Computed values

FeCoB (Cm), uniaxially strained by +1.6% along [010] by GGA-PBEsol → atomic volume 8.6 Å³/atom
ZnSnAl4O8 (C2/m) by GGA-PBEsol → average distance from the Zn site to its 6 nearest neighbors 2.134 Å
Au$_{2}$AlSn (P$\bar{6}$m2), uniaxially strained by -2.25% along [0001] by PW91 → calculated energy gap 0.00 eV
skutterudite CeRu4P12 by HSE → calculated energy gap 0.98 eV [experiment: band gap = 0.09 eV (filled skutterudite, resistivity)]
Sn$_{4}$AlInN$_{2}$ (P$\bar{6}$m2) by LDA → atomic volume 19.3 Å³/atom
10H-ZnS by Stillinger-Weber (force field) → atomic volume 19.7 Å³/atom [experiment: volume = 19.76 Å³/atom (10-layer polytype, diffraction)]
In$_{3}$GaP$_{4}$ (P$\bar{4}$3m), +2.4% equibiaxial strain in (111), other strain components zero by SevenNet-l3i5 (machine-learned potential) → E(ε) − E(0) 13.31 meV per atom, half-trace of the in-plane stress tensor (compression negative) 3.405 GPa
TiRuO3 (R3c) by GGA-PBE → CBM effective mass 1.38 mₑ
Hf3Nb3Al2C4 (P3m1), at 8 GPa by r2SCAN+rVV10 → D(E) averaged from about 0.4 eV below to about 0.4 eV above E$_{F}$ 0.293 states/eV per atom
Ru$_{3}$Ir (Imm2), biaxially strained by -1.6% in the (100) plane by GGA-PBEsol → atomic volume 13.2 Å³/atom
SnGe$_{3}$O$_{8}$ (Cmmm), uniaxially strained by +1.2% along [010] by PBE+D3 → orientationally averaged effective hole mass (harmonic average) 1.395 mₑ
Sr$_{2}$ScCoO$_{5}$ (Ima2) by PBE+U → calculated E$_{CBM}$ − E$_{VBM}$ over the mesh k-points only (may exceed the true E$_{g}$, taken as 0 if below 0.1 eV) 1.71 eV
La$_{2}$ScAlO$_{6}$ (P4/mmm) by CHGNet 0.3.0 (machine-learned potential) → G$_{H}$ 74.39 GPa, Hill-averaged Young's modulus 196.6 GPa, elastic modulus C$_{11}$ 294.2 GPa, elastic modulus C$_{12}$ 138.9 GPa, elastic modulus C$_{13}$ 124.0 GPa, elastic modulus C$_{33}$ 287.2 GPa
BiSb3Te6, sheet, +3% biaxial strain in its plane by GGA-PBEsol (remark: doubtful: the k-points may have missed a band edge, or a crossing of bands) → calculated energy gap 0.44 eV
GeSi5C6 (P31m) by GGA-PBE → calculated energy gap 2.38 eV
RbCl (Pm-3m) by GGA-PBEsol → average electronic part of the relative permittivity 2.751, static refractive index n(0) averaged over directions 1.659, birefringence Δn (n$_{e}$ − n$_{o}$) 0.000 [experiment: RbCl (Fm-3m): electronic permittivity = 2.18 (square of refractive index), refractive index = 1.479 (at 2000 nm)]
AgCo$_{2}$Ni (P4mm) by PET-OMat-S (machine-learned potential) → E$_{form}$ 0.19 eV/atom
rock-salt PbTe, biaxially strained by +1% in the (001) plane by GGA-PBEsol (remark: without LO-TO splitting) → top zone-centre optical mode 46 cm-1 [experiment: unstrained PbTe (Fm-3m): highest zone-centre phonon = 31.69 cm⁻¹ (300 K, zone-centre TO phonon)]
wurtzite CdSe (P6$_{3}$mc) by PBE+D3 → elastic modulus C$_{33}$ 76.94 GPa, elastic modulus C$_{44}$ 9.88 GPa, Poisson's ratio (Hill) 0.395, longitudinal sound speed in the polycrystalline material 3.472 km s⁻¹, shear sound speed (polycrystalline) 1.445 km s⁻¹, Debye temperature from elastic constants 158.7 K [experiment: C33 = 83.6 GPa (single crystal, 298 K), C44 = 13.15 GPa (wurtzite, single crystal, 298 K, adiabatic), Poisson's ratio = 0.37, longitudinal speed of sound = 3.68 km/s (polycrystal, 295 K, ultrasonic pulse-echo), transverse speed of sound = 1.54 km/s (single crystal, 300 K, piezoelectrically active shear mode), Debye temperature = 181 K]
HfTa (I4$_{1}$/amd) by GGA-PBE → D(E) averaged from about 0.4 eV below to about 0.4 eV above E$_{F}$ 1.573 states/eV per atom, energy relative to the Cmmm ordering 0.382 meV per atom
3R-NbS$_{2}$ by LDA → D(E) averaged from about 0.2 eV below to about 0.2 eV above E$_{F}$ 0.858 states/eV per atom, average electron speed at the Fermi level 2.547 10⁵ m/s, G$_{H}$ 32.42 GPa, Hill-averaged Young's modulus 82.84 GPa, elastic modulus C$_{11}$ 193.9 GPa, elastic modulus C$_{12}$ 67.12 GPa
TiO$_{2}$ (P3$_{2}$21) by PBE0 → calculated minimum direct band gap 5.902 eV [experiment: TiO2 (anatase, I41/amd): smallest direct gap = 3.98 eV (experiment quoted from earlier work)]
La2VMoN4 (P-6m2), +3% biaxial strain in the (0001) plane, other dimensions held by PET-MAD-S 1.6 (machine-learned potential) → E(ε) − E(0) 26.34 meV per atom, half-trace of the in-plane stress tensor (compression negative) 10.54 GPa
WHfS$_{2}$Te$_{2}$ (P$\bar{6}$m2), -3% equibiaxial strain in (0001), other strain components zero by rev-vdW-DF2 → D(E) averaged from about 0.2 eV below to about 0.2 eV above E$_{F}$ 0.553 states/eV per atom, E(ε) − E(0) 26.44 meV per atom, half-trace of the in-plane stress tensor (compression negative) -5.856 GPa